formula; space group; system; method; remark; result; measured
SnPb5Ge6; P-4m2; -; PBE; -; heat of formation 0.2 eV atom⁻¹; -
Zn2GeSiN4; P2_1; biaxially strained by +0.5% in the (001) plane; LDA; -; "a 5.333 Å; b 5.090 Å; lattice constant c 6.249 Å; volumetric mass density 5.628 g/cc; average nearest-neighbor distance ⟨dNN⟩ 1.833 Å; minimum first-shell distance around N 1.746 Å"; -
GaMnTe2I; P2/m; -; mBJ; -; net magnetization 0.0 μB/atom; -
Pd9PtFe2; P4/mmm; -; PET-OMat-S (machine-learned potential); without LO-TO splitting; top zone-centre optical mode 211 cm⁻¹; -
Sn2CGe; P-4m2; -; PET-OMAD-S (machine-learned potential); without LO-TO splitting; top zone-centre optical mode 508 cm⁻¹; -
ZnCdS2; P3m1; -; PBE; -; calculated smallest direct gap 1.317 eV; -
Rb2NiP2O7; Cm; -; PBE+U; -; heat of formation -2.4 eV atom⁻¹; -
AlN; -; biaxially strained by -0.75% in the (0001) plane; SevenNet-l3i5 (machine-learned potential); -; "energy difference ΔE with respect to the unstrained lattice 1.679 meV atom⁻¹; half-trace of the in-plane stress tensor (compression negative) -3.419 GPa"; -
GaSe; F-43m; -; PET-MAD-S 1.6 (machine-learned potential); doubtful: it includes the strain energy of another functional's geometry; heat of formation -0.2 eV atom⁻¹; GaSe (P-6m2): formation enthalpy -159 kJ/mol, or -0.824 eV/atom (298 K)
CsBa2PI2; P-6m2; -; r2SCAN; -; wavenumber of the lowest-lying optical phonon at the Brillouin zone centre (negative if imaginary) 35.36 cm⁻¹; -
VWS4; P-6m2; -; PBE+D3(BJ); -; "DOS within ~0.2 eV of EF 0.306 states/eV per atom; DOS spin polarization near EF -38.27 %; largest local spin magnetic moment μ_spin 0.621 μ_B"; -
wurtzite CdSe; P6_3mc; biaxially strained by -1.6% in the (0001) plane; PBEsol; -; "a 4.239 Å; lattice constant c 7.134 Å; volumetric mass density 5.725 g/cc; average nearest-neighbor distance ⟨dNN⟩ 2.620 Å; minimum first-shell distance around Se 2.620 Å; first-shell Se bond distance (max.) 2.632 Å"; unstrained CdSe (P63mc): a = 6.05 Å, density 5.74 g/cm³ (300 K)
ScInNP; P3m1; -; PBEsol; doubtful: it includes the strain energy of another functional's geometry; heat of formation -0.7 eV atom⁻¹; -
Pt2Mo-type VNi2; Immm; -; PET-OMAD-S (machine-learned potential); -; average volume per atom 11 Å3/atom; volume 11.57 Å³/atom (diffraction)
Ge2N2O; Cmc21; -; PET-MAD-S 1.6 (machine-learned potential); -; average volume per atom 14 Å3/atom; volume 13.68 Å³/atom (diffraction)
PtRuS4; Cmmm; at p = 9 GPa; PBE; -; calculated band-gap energy 0.0 eV; -
beta-tridymite SiO2; -; at p = 6 GPa; PBE; -; effective mass of electrons 0.61 m_e; SiO2 (amorphous): electron mass 0.5 m_e (film, tunnelling effective mass, thermally grown thin oxide, Fowler-Nordheim tunnelling)
AuBiTeSe; R3m; -; r2SCAN; -; heat of formation -0.1 eV atom⁻¹; -
Zn2TiSnO6; C2/m; -; PBE0; -; calculated band-gap energy 4.6 eV; -
Bi2AsSb3Se4Te5; -; sheet, -2.4% uniaxial strain along a shortest lattice vector; LDA; doubtful; electron affinity 4.5 eV; -
Mo3W2Nb; Cmm2; -; revPBE; -; DOS within ~0.2 eV of EF 0.494 states/eV per atom; -
AlLuO3; R32; fixed GaAlO3 cell; PBEsol; -; "average nearest-neighbor distance ⟨dNN⟩ 1.873 Å; average distance from the Lu site to its 6 nearest neighbors 2.081 Å"; -
VTi2ZrSi4; Pmm2; -; revTPSS; -; DOS within ~0.2 eV of EF 0.542 states/eV per atom; -
B3 AlP; -; biaxially strained by +1.6% in the (001) plane; PBE+D3(BJ); -; average volume per atom 21 Å3/atom; -